DFT results

- cubic Nb6MnMg [Pm-3], -2.4% uniaxial strain along [111]: OFR2 volume 16.8 Å³/atom
- tetragonal MnRu3Ga4 [P4/mmm]: HSE magnetic moment 0.53 μB/atom
- rhombohedral HfTiSnS6 [R-3], R-3 order with 100% unlike pairs: TM (remark: doubtful: it includes the strain energy of another functional's geometry) formation energy -1.16 eV/atom
- CuS [C2/c]: GGA-PBEsol volume 15.4 Å³/atom [measured: CuS (P63/mmc): volume 16.82 Å³/atom (55 K, diffraction)]
- C10H16N2O2 [P-1]: HISS calculated band gap 4.56 eV
- orthorhombic Ti2CrIr2CuGa2 [Fmm2]: MACE-MPA-0 (machine-learned potential) formation energy -0.48 eV/atom
- rhombohedral CdInSbS [R3m]: MACE-MPA-0 (machine-learned potential) volume 31.2 Å³/atom
- hexagonal NbS2 [P6_3/mmc]: r2SCAN-L (remark: doubtful: it includes the strain energy of another functional's geometry) formation energy -1.18 eV/atom [measured: NbS2 (phase not stated): formation enthalpy -356 kJ/mol (298.15 K)]
- MnRhCoGe [F-43m]: PBEsol+DMFT largest lasting moment of a d shell in the paramagnet 3.644 μB, largest instantaneous moment of a d shell 3.784 μB
- orthorhombic Co2BC3 [Fmmm]: GGA-PBEsol formation energy 0.28 eV/atom
- rhombohedral PdAgSn6 [R-3]: MACE-MPA-0 (machine-learned potential) bulk modulus 47 GPa
- monoclinic C2H8FN4O4P [Cc]: HSE06+BSE binding energy of the lowest direct exciton 3.016 eV, energy of the lowest bright exciton 4.800 eV, refractive index at 589 nm with excitons 1.696
- Rb2HgSnSe4 [I-42m], on the lattice of K2HgSnSe4: SevenNet-l3i5 (machine-learned potential) elastic constant C44 5.75 GPa, Poisson's ratio (Hill average) 0.327, longitudinal speed of sound in a polycrystal 2.473 km/s, transverse speed of sound in a polycrystal 1.253 km/s, elastic Debye temperature 134.0 K
- SrPb2Te3 [P-3m1]: GGA-PBEsol volume 34.5 Å³/atom
- tetragonal Zr2WAl2 [P4/mbm], on the lattice of Zr2WSi2: HSE density of states within about 0.2 eV of the Fermi level 0.493 states/eV per atom
- rhombohedral MgV2ZrO6 [R3], spins alternating (0001) planes: r²SCAN volume 10.7 Å³/atom
- tetragonal Ru4FeAl3 [P4/mmm], -0.75% uniaxial strain along [001]: GGA-PBEsol magnetic moment 0.00 μB/atom
- monoclinic ordered Ba0.2Ca0.8Te0.6Se0.4 [Cm], +2.4% biaxial strain in the (010) plane: GGA-PBEsol hole mass (harmonic mean over directions) 0.355 m_e, energy relative to the unstrained cell 8.445 meV/atom, mean in-plane stress, positive in tension 1.779 GPa
- tetragonal Mg2InBi5 [I4/mmm]: HSE formation energy 0.03 eV/atom
- Ir3Ge7-type Mo3Sb7, +2% uniaxial strain along [001], other dimensions held: r²SCAN mean distance to the nearest neighbour 2.827 Å, shortest distance from Mo to its first shell of neighbours 2.814 Å, longest distance from Mo to its first shell of neighbours 3.127 Å
- TiInF6 [R-3m]: SevenNet-l3i5 (machine-learned potential) volume 13.2 Å³/atom
- tetragonal Fe5CoNi2 [I4/mmm], +1% biaxial strain in the (001) plane: GGA-PBEsol lattice constant a 3.474 Å, lattice constant c 14.60 Å, density 8.588 g/cm³, mean distance to the nearest neighbour 2.457 Å, shortest distance from Ni to its first shell of neighbours 2.457 Å, longest distance from Ni to its first shell of neighbours 2.482 Å
- monoclinic ordered Sn2Se2.5S0.5 [C2/m]: MACE-MPA-0 (machine-learned potential) volume 28.4 Å³/atom
- orthorhombic NaAgO2 [Cmcm]: GGA-PBEsol volume 14.5 Å³/atom
- monoclinic H4MnO2Cl2 [C2/m], -1.5% uniaxial strain along [001]: r²SCAN (remark: not the ground state) largest spin moment on one atom 4.551 μB, energy relative to the unstrained cell 0.521 meV/atom, uniaxial stress, positive in tension -0.622 GPa
- CsCl-type NpSe: PBEsol+D3(BJ) density of states within about 0.2 eV of the Fermi level 2.518 states/eV per atom, mean Fermi velocity 1.475 10⁵ m/s, spin polarisation near the Fermi level 85.31 %, shear modulus (Hill average) 59.60 GPa, Young's modulus (Hill average) 151.1 GPa, elastic constant C11 173.0 GPa
- monoclinic Ca2IrAlO6 [C2/m]: r²SCAN volume 10.9 Å³/atom
- hexagonal WSe2 [P-6m2], -3% biaxial strain in the (0001) plane: r2SCAN+D3(BJ) electron effective mass 0.44 m_e
- monoclinic ordered GeSe0.5Te0.5 [Cm]: rev-vdW-DF2 (remark: without LO-TO splitting) highest zone-center phonon 198 cm-1
- cubic Co7Al [Fm-3m], +2.25% biaxial strain in the (001) plane: PET-OMat-S (machine-learned potential) volume 11.2 Å³/atom
- tetragonal ScPtCo2 [P4/mmm], spins parallel: GGA-PBEsol lattice constant a 3.766 Å, lattice constant c 3.797 Å, density 11.04 g/cm³, mean distance to the nearest neighbour 2.663 Å
- B3 BeTe, +2.4% uniaxial strain along [110]: GAM electron effective mass 0.43 m_e